At the r2SCAN+rVV10 level, Cs2GeBrCl3 (Imm2) shows a net moment of 0.00 μB/atom. According to DFT-r2SCAN, F$_7$GaHf (Cmme) has a volume of 11.8 Å³/atom. According to DD-RSH-CAM with spin-orbit coupling, matlockite-type BrFPb has a theoretical excess of the least direct gap over the band gap by DD-RSH-CAM of 0.00 eV. According to DFT-r2SCAN, F$_2$Mg (I4/m) (remark: without LO-TO splitting) has a top optical phonon of 568 cm-1. When F2Mg (P42/mnm) is measured, the highest zone-centre phonon is 515 cm⁻¹ (polarized Raman scattering at room temperature). According to r2SCAN+rVV10, InPdPr (P$\bar{6}$2m) (remark: 4f moments left out) has a net moment of 0.00 μB/atom. According to G0W0 with the Bethe-Salpeter equation (from r2SCAN), Na2TiSe2S (Imm2) (remark: estimated for the indirect exciton, with the direct one at 2.08 eV) has a theoretical optical gap by G0W0 and the Bethe-Salpeter equation of 1.98 eV. According to a learned potential, harmonic, on a structure that the potential relaxed and DFT didn't, B$_3$Li$_6$Sb (C2/m) has a lowest optical phonon at Γ (negative if imaginary) by a learned potential of 25 cm⁻¹, a highest phonon at Γ without the LO shift by a learned potential of 1411 cm⁻¹, a lowest phonon among the waves that double the cell (negative if imaginary) by a learned potential of 21 cm⁻¹, a most imaginary phonon (negative, or 0 if there is none) by a learned potential of 0 cm⁻¹, a top of the phonon spectrum by a learned potential of 1500 cm⁻¹ and a mean phonon frequency by a learned potential of 363 cm⁻¹. According to r2SCAN+rVV10, AcAgO$_2$ (R$\bar{3}$m) has an energy of formation of -2.32 eV/atom. At the DFT-PBEsol level, NiRhH2 (R-3m) shows a lowest optical vibration at Γ of 124 cm⁻¹, a highest vibration at Γ, without the longitudinal shift of 890 cm⁻¹ and a frequency of H in step with its own copies of 589 cm⁻¹. At the r2SCAN+rVV10 level, antiperovskite BiMg$_3$N shows a net moment of 0.00 μB/atom. At the DFT-PBEsol level, N$_4$Nb$_3$ (Amm2) shows a resistivity at 300 K of a square wire 8 nm wide of 47.6 μΩ cm. According to DFT-HSE06, CsWO3(OH) (P21/c) has a theoretical least direct gap of 6.38 eV. According to Boltzmann equation in PET-MAD, on a structure that the potential relaxed and DFT didn't, NiP$_4$Si$_5$ (I$\bar{4}$) (temperature: 300) has a share of the lattice thermal conductivity that is tunnelling between modes at 300 K by the Boltzmann equation in a learned potential of 0.0 %, a share of the heat-carrying phonons' scattering that is by four-phonon collisions at 300 K by the Boltzmann equation in a learned potential of 5 % and a free path beyond which half of the heat is carried at 300 K by the Boltzmann equation in a learned potential of 154.1 nm. According to r2SCAN+rVV10, D022-Ga$_3$Ti has a field gradient Vzz at Ga of 10.81 10²¹ V/m², an asymmetry η of the gradient at Ga of 0.00, a quadrupole resonance frequency of ⁶⁹Ga of 22.34 MHz and a quadrupole coupling of ⁶⁹Ga of 44.69 MHz. According to r2SCAN+rVV10, Y3MgN (Pm-3m) has a volume of 23.1 Å³/atom. At the DFT-r2SCAN level, Ca$_2$Cu$_3$NaSb$_3$ (P$\bar{6}$m2) shows an energy of formation of -0.60 eV/atom. According to r2SCAN+rVV10, Li4ZnAs2 (Pmn21) has a net moment of 0.00 μB/atom. According to DFT-PBEsol, LiMg$_2$Tl (Fm$\bar{3}$m) has a logarithmic mean energy of the phonons that couple of 6.5 meV, a London penetration depth without defects of 54 nm, a coherence length without defects of 1061 nm, a product of λ and the phonons' mean square energy of 106 meV² and a depairing current density without defects of 3 MA/cm². According to DFT-HSE06, B$_2$BeSe$_4$ (I$\bar{4}$2m) has a theoretical band gap of 2.12 eV. At the DFT-PBEsol level, I$_2$Sc (P$\bar{3}$m1) (wavelength: 633, thickness: 10) shows a least plasma energy over polarisations of 0.80 eV, a width of the clear window above the lowest plasmon of 1.20 eV, a reflectance at 633 nm of 9 %, a plasmonic quality −ε1/ε2 at 633 nm of 0.00, a lightness L* of 43 and a redness a* of 1. At the DFT-r2SCAN level, CsY(TeO3)2 (P21/c) shows an energy of formation of -2.02 eV/atom. At the DFT-HSE06 level, Bi$_2$K$_2$O$_{12}$Ta$_2$W (Pc) shows a theoretical least direct gap of 2.54 eV. At the a calculation of effective masses (r2SCAN on HSE06's structure, without spin-orbit coupling) level, HgO$_2$Rb$_2$ (I4/mmm) shows a hole mass in the lightest direction of 3.05 mₑ, a hole mass in the heaviest direction of 8.33 mₑ, a holes' distance to the next band at their edge of 0.00 eV, an electrons' least distance to the next band, among the states near their edge of 1.66 eV and a holes' least distance to the next band, among the states near their edge of 0.00 eV. According to DFT-PBE, B$_2$CTh (Pmma) has a density of 8.93 g/cm³, an energy above competing phases of 14 meV/atom, a cohesive energy of 7.17 eV/atom and a states at Fermi level of 0.21 per eV per atom.